titanium tantalum nitride (TiTaN2) [P-3m1] was studied in GGA-PBEsol, where its formation energy equals -1.4 eV atom⁻¹.
FeCoSi4 [Imma] was studied in WC (remark: doubtful: it includes the strain energy of another functional's geometry), where its formation energy equals -0.4 eV atom⁻¹.
Sn3GeSe4 [Cm] was studied in SevenNet-l3i5 (machine-learned potential) (remark: doubtful: it includes the strain energy of another functional's geometry), where its formation energy equals -0.4 eV atom⁻¹.
scandium indium selenide (ScInSe3) [Cm] was studied in PW91 (remark: doubtful: it includes the strain energy of another functional's geometry), where its formation energy equals -1.1 eV atom⁻¹.
the Ni-Fe compound NiFe [Pm-3m] was studied in WC, where its formation energy equals 0.1 eV atom⁻¹.
InNaClI [P4/mmm] was studied in GGA-PBEsol, where its formation energy equals -1.1 eV atom⁻¹.
Within GGA-PBE, strontium hafnium tin oxide (Sr2HfSnO6) [I4/m] (remark: doubtful: it includes the strain energy of another functional's geometry) is found to have a formation energy of -2.8 eV atom⁻¹.
Within GGA-PBE, tin zinc oxide (SnZn4O5) [Imm2] is found to have a formation energy of -1.4 eV atom⁻¹.
Na2Ni2Si2O7 [Ama2] was studied in PBE+U, where its formation energy equals -2.4 eV atom⁻¹.
CdBi2O6 [C2/m] was studied in GGA-PBE (remark: doubtful: it includes the strain energy of another functional's geometry), where its formation energy equals -0.8 eV atom⁻¹.
lanthanum manganese gold silicide (La2Mn3AuSi4) [P-4m2] was studied in DFT-LDA, where its formation energy equals -0.5 eV atom⁻¹.
Within PET-OMat-S (machine-learned potential), gamma titanium aluminide is found to have a formation energy of -0.4 eV atom⁻¹. When it is measured, the formation enthalpy is -72.7 kJ/mol.
Within GGA-PBE, vanadium tantalum oxide (VTaO4) [Cmmm] is found to have a formation energy of -2.6 eV atom⁻¹.
scandium indium nitride (Sc5InN6) [P-3m1] was studied in GGA-PBE (remark: doubtful: it includes the strain energy of another functional's geometry), where its formation energy equals -1.5 eV atom⁻¹.
tungsten hafnium carbide (WHfC2) [R-3m] was studied in GGA-PBEsol, where its formation energy equals -0.6 eV atom⁻¹.
Within GGA-PBE, dysprosium nickel phosphide (DyNi4P2) [P42/mnm] is found to have a formation energy of -0.8 eV atom⁻¹.